Task: estimate the r²SCAN result for neutral Li at an interstitial site ($\mathrm{Li_{i}}$) in ScInN$_{2}$ (C2/c, No. 15) (32-atom cell).
Answer: maximum displacement of a host atom from its unrelaxed position 0.303 Å

Task: estimate the PBEsol result for Ir replacing Pt ($\mathrm{Ir_{Pt}}$) (10-fold site) in MoPt$_{2}$Si$_{3}$ (Pmc2$_{1}$, No. 26) (1 in 8).
Answer: mean density of states in a window of roughly ±0.4 eV centred on E$_{F}$ 0.195 states/eV per atom

Task: estimate the HSE12s result for F replacing C ($\mathrm{F_{C}}$) (next to 2 Hf, 1 Mo and 3 Zr) in HfZr$_{2}$MoC$_{4}$ (P$\bar{1}$, No. 2) (1 in 16) (remark: doubtful: the cell isn't fully relaxed).
Answer: mean density of states in a window of roughly ±0.4 eV centred on E$_{F}$ 0.193 states/eV per atom

Q: What does r²SCAN+SOC give for Sn replacing Al ($\mathrm{Sn_{Al}}$) (next to 6 Al, 1 Cu, 1 Pt and 4 W) in W$_{4}$PtCuAl$_{10}$ (Fmmm, No. 69) (1 in 20)?
A: The mean density of states in a window of roughly ±0.4 eV centred on E$_{F}$ is 0.247 states/eV per atom.

Q: What does HSE06 give for As substituting for N (site 1 of 2) in Ti2NbMo3N6 (R3) (1 in 24)?
A: The mean density of states in a window of roughly ±0.4 eV centred on E$_{F}$ is 0.250 states/eV per atom.

Q: What does r²SCAN give for a neutral Al-on-Ga antisite defect ($\mathrm{Al_{Ga}}$) (site 2 of 3) in InGa$_{3}$Al$_{4}$N$_{8}$ (P1, No. 1) (32-atom cell, from the pure elements)?
A: The formation energy is -1.98 eV.

Q: What does evGW0@PBEsol give for Ge$_{3}$Si$_{11}$ (Cm, No. 8)?
A: The calculated maximum bandgap in the neighbourhood of the Fermi energy is 0.882 eV and the calculated E$_{LUMO}$ − E$_{HOMO}$ is 0.882 eV.

Task: estimate the PBEsol result for CsRbAuCl (R3m, No. 160).
Answer: conduction-band effective mass 0.43 m_e

Task: estimate the PET-OMAD-S (machine-learned potential) result for Ba3LiZn2Cd3Ga6 (C2).
Answer: transverse sound velocity v$_{t}$ of the polycrystalline aggregate 1.845 km/s and elastic Debye temperature θ$_{D}$ 215.1 K

Q: What does r²SCAN give for V substituting for Nb in Zr3Nb2MoN6 (P-6m2) (1 in 8)?
A: The cell length a is 3.034 Å, the c is 16.70 Å, the avg. dopant–NN distance (6 neighbors) is 2.169 Å and the volume change per atom is -0.712 %.

Task: estimate the r²SCAN result for a neutral Ni-site vacancy ($\mathrm{v_{Ni}}$) (next to 7 Si and 1 V) in V$_{2}$CoNi$_{2}$Si$_{4}$ (P3m1, No. 156) (36-atom cell).
Answer: mean density of states in a window of roughly ±0.4 eV centred on E$_{F}$ 0.547 states/eV per atom

Q: What does r²SCAN give for a neutral Ag-on-Ti antisite in TiRuAgAl (I-4m2) (36-atom cell)?
A: The average outward relaxation of the first-neighbor shell around the defect is 0.028 Å and the maximum displacement of a host atom from its unrelaxed position is 0.200 Å.

Q: What does PBEsol give for Y replacing La ($\mathrm{Y_{La}}$) in La$_{2}$AuZnSi$_{2}$ (P$\bar{6}$m2, No. 187) (1 in 8)?
A: The substitution energy is 0.01 eV.

Task: estimate the r²SCAN+SOC result for the (0 1 0) LaPd$_{2}$Sn$_{2}$ surface (C2/m, No. 12) (6.8 Å film).
Answer: vacuum work function 3.96 eV

Q: What does LDA give for the (10$\bar{1}$1) Ta$_{3}$In$_{2}$Se$_{6}$ surface (R32, No. 155) (5.0 Å film) (remark: doubtful: it includes the strain energy of another functional's geometry)?
A: The surface formation energy is 0.98 J m-2.

Q: What does r²SCAN give for P replacing Al ($\mathrm{P_{Al}}$) (6-fold site) in theta-aluminum(III) oxide (1 in 12)?
A: The cell length a is 11.98 Å, the lattice parameter b is 2.938 Å, the c is 5.641 Å, the avg. dopant–NN distance (6 neighbors) is 2.111 Å and the volume change per atom is 3.507 %.

Task: estimate the r²SCAN result for the (10$\bar{1}$1) W$_{6}$Fe$_{7}$ mu phase surface (8.0 Å film).
Answer: mean density of states in a window of roughly ±0.2 eV centred on E$_{F}$ 0.869 states/eV per atom, degree of spin polarisation around E$_{F}$ -10.99 % and maximum local spin moment 3.236 μ_B

Q: What does PET-OMat-S+D3(BJ) (machine-learned potential) give for NaAgTeI$_{6}$ (R3, No. 146)?
A: The bulk modulus B is 15 GPa.

Task: estimate the r²SCAN result for the (1 1 0) TaFe$_{4}$Al$_{3}$ surface (P4/mmm, No. 123) (6.2 Å film).
Answer: surface formation energy 2.01 J m-2

Q: What does HSE06 give for the (11$\bar{2}$0) Au$_{5}$In$_{2}$Sb$_{2}$ surface (P$\bar{3}$m1, No. 164) (4.1 Å film) (remark: doubtful: it includes the strain energy of another functional's geometry)?
A: The surface formation energy is 0.44 J m-2.

Task: estimate the r²SCAN result for the (11$\bar{2}$0) LaIrSbO$_{6}$ surface (P312, No. 149) (7.9 Å film).
Answer: ⟨d$_{NN}$⟩ 1.980 Å, film thickness measured between the outermost atomic centers 7.135 Å and shortest interatomic distance 1.867 Å

Task: estimate the r²SCAN result for CaFePN (P4/nmm).
Answer: cell length a 3.646 Å, c 8.009 Å, D$_{calc}$ 4.394 g/cm^3, ⟨d$_{NN}$⟩ 1.960 Å and avg. NN distance (N) 1.647 Å

Task: estimate the r²SCAN result for neutral interstitial As ($\mathrm{As_{i}}$) in AgAsO$_{3}$ (R$\bar{3}$, No. 148) (30-atom cell).
Answer: maximum displacement of a host atom from its unrelaxed position 1.860 Å

Task: estimate the HSE06 result for a neutral Sn-site vacancy ($\mathrm{V_{Sn}}$) (5-fold site) in tin dichloride (C2/m, No. 12) (27-atom cell).
Answer: calculated maximum bandgap in the neighbourhood of the Fermi energy 2.614 eV and calculated E$_{LUMO}$ − E$_{HOMO}$ 2.614 eV
Measurements on undoped SnCl2 (Pnma) find a band gap of 3.9 eV (300 K, diffuse reflectance).